DFT results

[rev-vdW-DF2] ZrSBr [Pmmn]: atomic volume = 24.1 Å^3/atom
[r2SCAN] CdBaOTe [P4/nmm]: atomic volume = 28.3 Å^3/atom
[r2SCAN] Bi2Ba2CsO7 [I4mm]: atomic volume = 17.6 Å^3/atom
[HSE06+D3] PdNa2Se2 [Cmc21]: atomic volume = 20.8 Å^3/atom
[r²SCANh] Li5InS4 [P21/m]: atomic volume = 17.8 Å^3/atom
[r2SCAN] AlPtY [Pnma]: atomic volume = 19.6 Å^3/atom
[r²SCAN+rVV10] Hf3GaN [Cmcm]: atomic volume = 16.2 Å^3/atom
[r2SCAN] WTaC [P3m1]: atomic volume = 13.1 Å^3/atom
[r2SCAN] Ta6Sr3Si4O26 [P-62m]: atomic volume = 13.5 Å^3/atom; vs observed: volume = 13.47 Å³/atom (diffraction)
[r2SCAN] NbMoGaC [P63mc]: atomic volume = 13.8 Å^3/atom
[r2SCAN] Na3CuO2 [Ibam]: atomic volume = 13.4 Å^3/atom
[r²SCAN0] Al2MgO4 spinel [Fd-3m]: atomic volume = 9.2 Å^3/atom; vs observed: volume = 9.42 Å³/atom (diffraction)